{"formula": "rhombohedral CdHg2ZnS4", "sg": "R3m", "xc": "r²SCAN", "lattice constant a [Å]": 4.074, "lattice constant c [Å]": 40.35, "density [g/cm³]": 6.075, "mean distance to the nearest neighbour [Å]": 2.467}
{"formula": "trigonal RbAlSbH", "sg": "P3m1", "xc": "HSE", "lattice constant a [Å]": 4.416, "lattice constant c [Å]": 6.390, "density [g/cm³]": 3.620, "mean distance to the nearest neighbour [Å]": 2.191, "mean distance from Al to its nearest neighbour [Å]": 1.651}
{"formula": "trigonal Sn2SSeTe2", "sg": "P3m1", "xc": "rVV10", "lattice constant a [Å]": 4.080, "lattice constant c [Å]": 11.88, "density [g/cm³]": 5.853, "mean distance to the nearest neighbour [Å]": 2.868}
{"formula": "tungstenite (WS2)", "sg": "P63/mmc", "case": "-4.5% axial strain in the [1-100] direction", "xc": "r²SCAN+D3(BJ)", "lattice constant a [Å]": 3.072, "lattice constant c [Å]": 12.47, "density [g/cm³]": 7.859, "mean distance to the nearest neighbour [Å]": 2.370, "shortest distance from W to its first shell of neighbours [Å]": 2.370, "longest distance from W to its first shell of neighbours [Å]": 2.407, "experiment": "unstrained WS2 (hexagonal 2H, P63/mmc): a = 3.153, c = 12.343 Å (powder, 300 K, X-ray PDF refinement); unstrained WS2 (hexagonal, P63/mmc): density 7.55 g/cm³ (x-ray)"}
{"formula": "tetragonal BaCrNiAs2", "sg": "I-4m2", "case": "at 16 GPa", "xc": "r²SCAN", "lattice constant a [Å]": 3.799, "lattice constant c [Å]": 12.34, "density [g/cm³]": 7.418, "mean distance to the nearest neighbour [Å]": 2.508, "shortest distance from Ni to its first shell of neighbours [Å]": 2.336, "longest distance from Ni to its first shell of neighbours [Å]": 2.336}
{"formula": "trigonal NiCu2Al3", "sg": "P-3m1", "xc": "r²SCAN", "lattice constant a [Å]": 4.130, "lattice constant c [Å]": 5.056, "density [g/cm³]": 5.932, "mean distance to the nearest neighbour [Å]": 2.503}
{"formula": "trigonal Rb2TeO3", "sg": "P321", "case": "-1.5% equibiaxial strain in (0001)", "xc": "HSE", "lattice constant a [Å]": 6.467, "lattice constant c [Å]": 7.670, "density [g/cm³]": 4.143, "mean distance to the nearest neighbour [Å]": 2.202, "shortest distance from Rb to its first shell of neighbours [Å]": 2.834, "longest distance from Rb to its first shell of neighbours [Å]": 3.245}
{"formula": "ferroelectric orthorhombic HfO2", "case": "-0.5% axial strain in the [100] direction", "xc": "r²SCAN", "lattice constant a [Å]": 5.220, "lattice constant b [Å]": 5.038, "lattice constant c [Å]": 5.064, "density [g/cm³]": 10.50, "mean distance to the nearest neighbour [Å]": 2.061, "shortest distance from O to its first shell of neighbours [Å]": 2.032, "experiment": "unstrained HfO2 (phase not stated): density 10 g/cm³"}